{"compound": "Ag3In(PO4)2", "space_group": "C2/m, #12", "system": "(111) surface", "method": "r²SCAN", "ionization potential [eV]": 6.07}
{"compound": "AgVP2Se6", "space_group": "P1, #1", "method": "r²SCAN+rVV10", "exfoliation energy [meV/Å²]": 16.7}
{"compound": "τ1-Fe3Al3Si2", "system": "(10-1) surface", "method": "RPBE", "adsorption energy of whole N2 in RPBE [eV]": -0.87}
{"compound": "Sc2SiAs", "space_group": "Cmcm, #63", "method": "r²SCAN", "density [g/cm³]": 4.12, "energy above competing phases [meV/atom]": 31, "cohesive energy [eV/atom]": 5.10, "states at Fermi level [per eV per atom]": 0.30}
{"compound": "Bi15PdSc16S48", "space_group": "P1, #1", "method": "r²SCAN", "volume [Å³ per atom]": 23.7}
{"compound": "V2FeGe", "space_group": "P42/mmc, #131", "system": "(001) surface", "method": "r²SCAN", "surface energy [J/m²]": 2.41}
{"compound": "Fe4Ti2O9", "space_group": "C2/c, #15", "system": "(10-2) surface", "method": "r²SCAN+U", "adsorption energy of H on an anion [eV]": -1.61}
{"compound": "PdSnSe3", "space_group": "C2/m, #12", "method": "r²SCAN+rVV10", "energy of formation [eV per atom]": -0.37}
{"compound": "Cr8Hf7MoF48", "space_group": "I4/mmm", "method": "PBE0", "remark": "the magnetic order is undecided", "net moment [μB per atom]": 0.22}
{"compound": "ZnIn2GeN4", "space_group": "I-42m, #121", "method": "an optimally tuned hybrid with spin-orbit coupling", "calculated band gap [eV]": 1.58}
{"compound": "Hf24MnSi15", "space_group": "Imm2", "method": "r²SCAN", "volume [Å³ per atom]": 18.0}
{"compound": "HfBi4", "space_group": "P4/mcc", "method": "r²SCAN+rVV10", "volume [Å³ per atom]": 30.3}
{"compound": "Cu8Zn3", "space_group": "C2/m, #12", "method": "r²SCAN+rVV10", "net moment [μB per atom]": 0.00}
{"compound": "LuPt8", "space_group": "I4/mmm, #139", "system": "(301) surface", "method": "r²SCAN", "surface energy [J/m²]": 1.66}
{"compound": "Fe2CoSn3", "space_group": "Cmmm", "system": "interstitial O", "method": "r²SCAN", "remark": "with a doubt in its output", "binding energy of one added O atom [eV]": 2.05}
{"compound": "BaGa2GeSe6", "space_group": "P1, #1", "method": "G0W0@r²SCAN (with r²SCAN's spin-orbit coupling added)", "calculated least direct gap by G0W0 with spin-orbit coupling [eV]": 3.18, "calculated excess of the least direct gap over the band gap by G0W0 with spin-orbit coupling [eV]": 0.07}
{"compound": "Mg2ZrSn", "space_group": "P4/mmm, #123", "method": "r²SCAN", "energy of formation [eV per atom]": -0.32}
{"compound": "V3Si2", "space_group": "P4/mbm, #127", "method": "GGA-PBEsol", "net moment [μB per atom]": 0.00}
{"compound": "CaIn2P2", "space_group": "P63/mmc", "method": "HSE06", "calculated band gap [eV]": 1.16}
{"compound": "Zn2TeO5", "space_group": "C2/c, #15", "method": "r²SCAN", "volume [Å³ per atom]": 11.2}
{"compound": "CuCd2GaTe4", "space_group": "I-4, #82", "method": "HSE06", "calculated band gap [eV]": 1.31}
{"compound": "LiGeTe2", "space_group": "P-1, #2", "system": "neutral Ge vacancy defect", "method": "r²SCAN+rVV10", "change of the net moment by a vacancy [μB]": 0.00}
{"compound": "La2SF4", "space_group": "R-3m, #166", "method": "an estimate of Ce³⁺'s light (r²SCAN+U ΔSCF and a learned potential's force constants, scaled to measurement)", "estimated energy of Ce³⁺'s 5d-4f emission [eV]": 4.05}
{"compound": "HfCo2B2", "space_group": "I4/mmm, #139", "method": "r²SCAN", "bulk modulus [GPa]": 263}